Calculated properties

When Au5Ag in Cmmm is calculated with r2SCAN, the V/N is 17 A^3/atom.
When cubic La3CSb in Pm-3m is calculated with LDA (VWN), the DOS within ~0.2 eV of E_F is 0.766 states/eV per atom.
When rhombohedral BaBiO3 in R-3 (+2.25% biaxial strain in the (11-20) plane) is calculated with PBEsol (remark: doubtful: the cells may differ in a second way, such as a distortion that only some of them made, so their differences needn't come from the stated change; without LO-TO splitting), the highest optical phonon frequency at Γ is 470 cm⁻¹. As measured, unstrained BaBiO3 (monoclinic distorted perovskite, C2/m) has a highest zone-centre phonon of 570 cm⁻¹ (Raman scattering).
We ran r2SCAN on double perovskite Ba2ScTaO6 in Fm-3m and found that its static relative permittivity is 38.
When rhombohedral AsCrF6 in R-3 is calculated with TM (remark: doubtful: it includes the strain energy of another functional's geometry), the ΔE_f is -2.4 eV/atom.
When monoclinic WV2S5Te in Cm is calculated with HSE06+D3(BJ), the V/N is 18 A^3/atom.
When cubic Laves phase TiCo2 (+3% (110) biaxial strain) is calculated with r2SCAN, the lowest ω_opt(Γ) (< 0 if imaginary) is -71.94 cm⁻¹.
We ran PBEsol on rhombohedral FrKF2 in R-3m (-3.6% (0001) biaxial strain) and found that its lowest ω_opt(Γ) (< 0 if imaginary) is 65.10 cm⁻¹, its one-third of the trace of the high-frequency dielectric tensor is 2.471, its orientationally averaged refractive index in the long-wavelength limit is 1.572 and its birefringence (n_e − n_o) is -0.044.
We ran r2SCAN on orthorhombic HfVB2 in Amm2 and found that its V/N is 11 A^3/atom.
We ran PBEsol on chalcopyrite AgAlS2 in I-42d and found that its polycrystalline shear modulus in the Voigt-Reuss-Hill approximation is 21.16 GPa, its modulus of elasticity (Hill average) is 57.99 GPa, its elastic stiffness constant C11 is 95.50 GPa, its elastic stiffness constant C12 is 66.19 GPa, its elastic stiffness constant C13 is 65.10 GPa and its elastic stiffness constant C33 is 88.60 GPa.
We ran r2SCAN on CaZn3S4 in Amm2 and found that its volumetric mass density is 3.410 g/cc, its avg. NN distance r_NN is 2.380 Å, its lattice constant a is 3.930 Å, its lattice parameter b is 7.998 Å, its c-axis length is 11.29 Å and its average distance from the Ca site to its 4 nearest neighbors is 2.607 Å.
When tetragonal ordered Ga0.2In0.8N in I-4m2 is calculated with PBEsol, the ΔE_f is -0.1 eV/atom.